Calculated properties

With PBE, we obtain for tetragonal niobium nitride [I4_1md, #109] a calculated band-gap energy of 0.32 eV. Measurements on NbN (Fm-3m) find a band gap of 0 eV (a metal, no gap).

Calculations on orthorhombic WCrB2 [Amm2, #38] with LDA yield a DOS within ~0.2 eV of E_F of 0.558 states/eV per atom and a mean magnitude of the group velocity on the Fermi surface of 4.251 10⁵ m/s.

With LDA, we obtain for rhombohedral Hg2PI [R3m, #160] (remark: doubtful: it includes the strain energy of another functional's geometry) a ΔH_f of -0.14 eV atom⁻¹.

Calculations on monoclinic Ga5InAs6 [Pm, #6] with PBEsol yield a calculated highest occupied to lowest unoccupied eigenvalue gap of 0.120 eV.

With PBEsol, we obtain for the Mn_V defect in orthorhombic TiVSi2 [Cmmm, #65] (1 in 8) a DOS within ~0.4 eV of E_F of 0.715 states/eV per atom, a spin polarisation near the Fermi level of 0.72 %, a total spin magnetic moment of the cell of 2.551 μ_B and a largest local magnetic moment (spin contribution) of 2.105 μ_B.

Calculations on the rhombohedral ordered Rb0.5K0.5Cl (11-20) surface [R-3m, #166] (11.3 Å film) with rSCAN yield a calculated band-gap energy of 5.03 eV.

With PBEsol, we obtain for YLuNi2Sb2 [P-4m2] (remark: doubtful: the gap is so narrow that the bands may be inverted) an electron band mass of 0.73 mₑ.

Calculations on the orthorhombic TaTi (100) surface [Cmmm, #65] (8.1 Å film) with PBE yield a DOS within ~0.2 eV of E_F of 1.383 states/eV per atom.